Computed values

compound	space group	measured	functional	remark	E_form [eV/atom]
MgLaCuAu	R3m	-	DFT-PBEsol	-	-0.43
Al3N2O6Sc3	C2/m	-	DFT-PBEsol	-	-2.75
As3Ca2Cd2K	R-3m	-	DFT-r2SCAN	-	-0.85
1T-MoTe2	P-3m1	MoTe2 (P21/m): formation enthalpy -84 kJ/mol (powder, 298.15 K, quoted from O'Hare and Hope)	DFT-HSE06	doubtful: it includes the strain energy of another functional's geometry	-0.11
AgAuCa2Te6Y2	Amm2	-	PET-MAD-S 1.6 (machine-learned potential)	-	-1.35
ordered Hf0.5Ti0.5S2	P2/m	-	rVV10	-	-1.55
Al3N2As	Cm	-	DFT-r2SCAN	-	-0.84
BrCaCsI3K	Imm2	-	DFT-r2SCAN	-	-2.00
NbNi5	Cmmm	-	mBEEF	-	-0.16
AsBa	P-6m2	-	DFT-PBEsol	-	-1.03
CaO6Ta2	C2/m	-	DFT-PBEsol	-	-3.04
GePb2Se2Te	P3m1	-	MACE-MPA-0 (machine-learned potential)	-	-0.40
S2Sc3Se	Cmcm	-	r2SCAN-L	-	-1.88
C40 VSi2	P6422	formation enthalpy -0.4339 eV/atom (hexagonal)	optPBE-vdW	-	-0.35
MoInZn2	P4/mmm	-	DFT-HSE06	doubtful: it includes the strain energy of another functional's geometry	0.25
GaMgSrZn2	Imm2	-	r2SCAN+SOC	-	-0.29
Na2S3Si	Cmc2_1	-	r2SCAN+D3(BJ)-ATM	-	-1.23
NbS6SnTa	Cm	-	DFT-PBEsol	-	-0.71
CdK4P2	R-3m	-	PET-OMAD-S (machine-learned potential)	-	-0.34
Hf3Nb3Pd2	Immm	-	r2SCAN+SOC	-	-0.22
Al4NiSc3	Im-3m	-	DFT-PBEsol	-	-0.34
Ga2Hg2Se3Te	R3m	-	DFT (LDA)	-	-0.15
Al6CuPt	P4/mmm	-	DFT-HSE06	doubtful: it includes the strain energy of another functional's geometry	-0.28
FeNiPt2	P4/mmm	-	TM	-	-0.21